InGaTe2 in P-6m2 by PBE+D3(BJ) => elastic constant C44 9.68 GPa, Poisson's ratio (Hill average) 0.248
K$_{2}$CdZnAs$_{2}$ in P-6m2 by PET-MAD-S 1.6 (machine-learned potential) (remark: doubtful: the cell is unstable against strain in DFT) => elastic constant C44 15.48 GPa, Poisson's ratio (Hill average) 0.230, longitudinal speed of sound in a polycrystal 3.984 km/s, transverse speed of sound in a polycrystal 2.358 km/s, elastic Debye temperature 255.8 K
CaCd$_{3}$Zn$_{2}$O$_{6}$ in P3m1 by MACE-MPA-0 (machine-learned potential) => elastic constant C44 16.56 GPa
blue gold (AuIn$_{2}$) by PBE => elastic constant C44 17.13 GPa, Poisson's ratio (Hill average) 0.361, longitudinal speed of sound in a polycrystal 2.847 km/s, transverse speed of sound in a polycrystal 1.327 km/s, elastic Debye temperature 152.3 K [experiment: Debye temperature 187 K]
CoAg$_{2}$Al in P3m1 by EAM (force field) => elastic constant C44 30.33 GPa, Poisson's ratio (Hill average) 0.347, longitudinal speed of sound in a polycrystal 4.535 km/s, transverse speed of sound in a polycrystal 2.196 km/s, elastic Debye temperature 294.6 K
Fe$_{2}$CoNi$_{2}$ in I4mm by MEAM (force field) => elastic constant C44 93.74 GPa
In$_{2}$AlPSb$_{2}$ in I-4m2 by PET-MAD-S 1.6 (machine-learned potential) => elastic constant C44 32.95 GPa, Poisson's ratio (Hill average) 0.295, Vickers hardness (empirical estimate) 3.671 GPa, longitudinal speed of sound in a polycrystal 4.123 km/s, transverse speed of sound in a polycrystal 2.222 km/s, elastic Debye temperature 238.1 K
B1 ZrN by r²SCAN => elastic constant C44 128.7 GPa, Poisson's ratio (Hill average) 0.246, longitudinal speed of sound in a polycrystal 8.127 km/s, transverse speed of sound in a polycrystal 4.714 km/s, elastic Debye temperature 679.0 K [experiment: C44 138 GPa (295 K, neutron scattering), Poisson's ratio 0.25, Debye temperature 515 K (calorimetric)]
Bi$_{2}$O$_{2}$Te in I4/mmm by PET-MAD-S 1.6 (machine-learned potential) => elastic constant C44 23.91 GPa
wurtzite InAs in P6$_{3}$mc by GFN1-xTB (tight binding) => elastic constant C44 11.44 GPa, Poisson's ratio (Hill average) 0.376, Vickers hardness (empirical estimate) 2.170 GPa, longitudinal speed of sound in a polycrystal 3.587 km/s, transverse speed of sound in a polycrystal 1.601 km/s, elastic Debye temperature 176.9 K [experiment: InAs (F-43m): Poisson's ratio 0.282 (isotropic average of measured elastic constants), Vickers hardness 3.43 GPa (single crystal, 298 K, approximate, weakly orientation dependent), longitudinal speed of sound 4.2 km/s, transverse speed of sound 2.35 km/s, Debye temperature 249 K (bulk value)]
W by PBEsol => elastic constant C44 153.1 GPa, Poisson's ratio (Hill average) 0.291, longitudinal speed of sound in a polycrystal 5.249 km/s, transverse speed of sound in a polycrystal 2.849 km/s, elastic Debye temperature 378.0 K [experiment: C44 160.6 GPa (single crystal, 300 K), Poisson's ratio 0.29 (soft), longitudinal speed of sound 5.221 km/s (293 K), transverse speed of sound 2.89 km/s (ultrasonic), Debye temperature 312 K (298 K)]
SrAg$_{2}$Al$_{2}$ in I4/mmm by PET-OMAD-S (machine-learned potential) => elastic constant C44 25.24 GPa, Poisson's ratio (Hill average) 0.336, longitudinal speed of sound in a polycrystal 4.047 km/s, transverse speed of sound in a polycrystal 2.010 km/s, elastic Debye temperature 241.1 K
Mn$_{2}$Fe$_{5}$ in R-3m by MACE-MPA-0 (machine-learned potential) => elastic constant C44 49.86 GPa, Poisson's ratio (Hill average) 0.183, longitudinal speed of sound in a polycrystal 4.336 km/s, transverse speed of sound in a polycrystal 2.701 km/s, elastic Debye temperature 400.0 K
Ga$_{6}$AlSb$_{7}$ in R3m by PET-OMat-S (machine-learned potential) => elastic constant C44 26.69 GPa
Cd$_{2}$SSe in P4/mmm by r²SCAN => elastic constant C44 34.09 GPa
VCr$_{2}$N$_{3}$ in R32 by SevenNet-l3i5 (machine-learned potential) => elastic constant C44 175.2 GPa, Poisson's ratio (Hill average) 0.287, longitudinal speed of sound in a polycrystal 9.629 km/s, transverse speed of sound in a polycrystal 5.261 km/s, elastic Debye temperature 863.9 K
CaLaAlO$_{4}$ in I4mm by SevenNet-0 (machine-learned potential) => elastic constant C44 87.79 GPa, Poisson's ratio (Hill average) 0.278, longitudinal speed of sound in a polycrystal 6.901 km/s, transverse speed of sound in a polycrystal 3.827 km/s, elastic Debye temperature 549.6 K
NaCuTaNbO$_{6}$ in R3 by SevenNet-l3i5 (machine-learned potential) => elastic constant C44 46.70 GPa, Poisson's ratio (Hill average) 0.352, longitudinal speed of sound in a polycrystal 5.851 km/s, transverse speed of sound in a polycrystal 2.796 km/s, elastic Debye temperature 411.3 K
InGaSb2 in P3m1 by PBE (remark: doubtful) => elastic constant C44 18.58 GPa, Poisson's ratio (Hill average) 0.260, Vickers hardness (empirical estimate) 3.412 GPa, longitudinal speed of sound in a polycrystal 3.613 km/s, transverse speed of sound in a polycrystal 2.056 km/s, elastic Debye temperature 211.6 K
ScTiCN in R3m by PET-MAD-S 1.6 (machine-learned potential) => elastic constant C44 171.6 GPa
Sn$_{2}$Si$_{3}$C$_{5}$ in R3m by MACE-MPA-0 (machine-learned potential) => elastic constant C44 39.69 GPa, Poisson's ratio (Hill average) 0.260, longitudinal speed of sound in a polycrystal 6.122 km/s, transverse speed of sound in a polycrystal 3.485 km/s, elastic Debye temperature 484.5 K
In$_{3}$AlP$_{4}$ in P3m1 by SevenNet-l3i5+D3(BJ) (machine-learned potential) => elastic constant C44 28.13 GPa
Al4SbAs3 in P-43m by PBEsol+D3(BJ) => elastic constant C44 47.35 GPa, Poisson's ratio (Hill average) 0.282, Vickers hardness (empirical estimate) 5.470 GPa, longitudinal speed of sound in a polycrystal 5.482 km/s, transverse speed of sound in a polycrystal 3.021 km/s, elastic Debye temperature 348.6 K
SiGe in P-3m1 by PBE => elastic constant C44 43.37 GPa
CoPd2Si6 in P-3m1 by SevenNet-l3i5 (machine-learned potential) (remark: doubtful: it relaxed to a cell whose proportions differ from the given one's by over 8%) => elastic constant C44 18.33 GPa, Poisson's ratio (Hill average) 0.436, longitudinal speed of sound in a polycrystal 5.288 km/s, transverse speed of sound in a polycrystal 1.781 km/s, elastic Debye temperature 245.2 K
In$_{2}$Ga$_{3}$AuSb$_{6}$ in P3m1 by PET-MAD-S 1.6 (machine-learned potential) => elastic constant C44 15.34 GPa, Poisson's ratio (Hill average) 0.327, longitudinal speed of sound in a polycrystal 3.456 km/s, transverse speed of sound in a polycrystal 1.752 km/s, elastic Debye temperature 186.4 K
TaCo$_{2}$Cu in P3m1 by MACE-MPA-0 (machine-learned potential) => elastic constant C44 34.47 GPa, Poisson's ratio (Hill average) 0.364, longitudinal speed of sound in a polycrystal 4.183 km/s, transverse speed of sound in a polycrystal 1.936 km/s, elastic Debye temperature 274.5 K
AuLiZn$_{2}$ in Fm-3m by vdW-DF-cx => elastic constant C44 67.43 GPa, Poisson's ratio (Hill average) 0.371
In5Sb4Bi in I-4m2 by PET-OMAD-S (machine-learned potential) => elastic constant C44 27.37 GPa
Rh by LDA => elastic constant C44 222.4 GPa, Drude plasma energy (mean over directions) 10.46 eV, resistivity times mean free path, ρλ (mean over directions) 3.166 10⁻¹⁶ Ω m², Poisson's ratio (Hill average) 0.258, longitudinal speed of sound in a polycrystal 6.613 km/s, transverse speed of sound in a polycrystal 3.777 km/s [experiment: C44 184 GPa (fcc, 300 K), plasma energy 5.19 eV (from infrared Drude fit, optical), Poisson's ratio 0.27, longitudinal speed of sound 6.194 km/s (298 K), transverse speed of sound 3470 m/s; Rh (Fm-3m): product of resistivity and mean free path 4.5 10⁻¹⁶ Ω m² (film, by Fuchs' model, Fuchs-Sondheimer fit of resistivity against thickness)]
SiSn in P6$_{3}$mc by PBE => elastic constant C44 30.07 GPa, Poisson's ratio (Hill average) 0.227, Vickers hardness (empirical estimate) 5.618 GPa, longitudinal speed of sound in a polycrystal 4.907 km/s, transverse speed of sound in a polycrystal 2.917 km/s, elastic Debye temperature 317.1 K
TiCu in R-3m by EAM (force field) (remark: doubtful: it relaxed to a cell whose proportions differ from the given one's by over 8%) => elastic constant C44 32.54 GPa, Poisson's ratio (Hill average) 0.355, longitudinal speed of sound in a polycrystal 4.578 km/s, transverse speed of sound in a polycrystal 2.171 km/s, elastic Debye temperature 294.7 K [experiment: Cu0.5Ti0.5 (alloy, amorphous): Debye temperature 326 K (calorimetric, melt-spun ribbon, from low-temperature T^3 term, pulse calorimetry); TiCu (amorphous): Poisson's ratio 0.36 (293 K)]